Simulation summary

compound  space group  system  functional  result  expt.
Cu2Mg3Co5O10  P-1  -  r2SCAN+U  enthalpy of formation -1.66 eV atom⁻¹  -
Cu2ZnSnSeS3  P1  -  hybrid DFT (HSE06)  calculated band gap Eg 1.29 eV  -
Cs3As  Cmcm  -  AFQMC on cohesion (with the RPA's size correction)  auxiliary-field QMC cohesive energy E_coh 1.66 eV atom⁻¹; correlation fraction of the cohesive energy (E_coh^corr/E_coh) 75 %  -
Ca2PCl  R-3m  -  evGW0 from PBE  lowest direct quasiparticle bandgap at the evGW₀ level 3.06 eV  -
W2Re2Os2BeB2  Pbcn  -  DFT (r2SCAN)  average volume per atom 11.8 Å3/atom  -
NaLiB2O4  P2_1/c  -  hybrid DFT (HSE06)  calculated band gap Eg 7.12 eV  -
GdVRu4Si3  P4/nmm  -  DFT (r2SCAN)  maximum local magnetic moment 7.06 μ_B; μ_0M_s 0.00 T; magnitude of the spin polarization at the Fermi level 0.0 %; FM stabilisation energy against the most favourable competing order -1 meV per magnetic atom  -
FeMoCl6  Cc  transition: Curie  PBE+U linear response, Monte Carlo  TC from linear-response Jij 124 K  -
NiPdIn2  C2/m  -  DFT (r2SCAN)  magnetic moment per atom 0.00 μ_B/atom  -
Na4SrP2  R-3m  -  hybrid DFT (HSE06)  calculated band gap Eg 1.51 eV  -
brucite (Mg(OH)2)  -  -  DFT (r2SCAN)  average volume per atom 8.0 Å3/atom  volume 8.15 Å³/atom (diffraction)
Tl2Zr(BO3)2  R-3m  -  r2SCAN+rVV10  G-modulus 29 GPa; Young's modulus (Y) 77 GPa  -